Within r2SCAN+D3, ζ-Fe2N-type divanadium carbide is found to have a volume of 10.6 Å³/atom. Experimentally, it has a volume of 10.99 Å³/atom (diffraction).